| crystal | symmetry | case | theory | Pourbaix decomposition energy at pH 1 and 0.7 V [eV atom⁻¹] | proportion of atoms other than O and H forming aqueous or gaseous species at 0.7 V and pH 1 [%] | volume ratio of oxygen-containing solid products to the parent phase at pH 1 and 0.7 V |
|---|---|---|---|---|---|---|
| NiPdSi | P4/nmm, #129 | pH: 1 | a Pourbaix diagram (r2SCAN, with tabulated energies of ions and oxides) | 2.35 | 67 | 0.0 |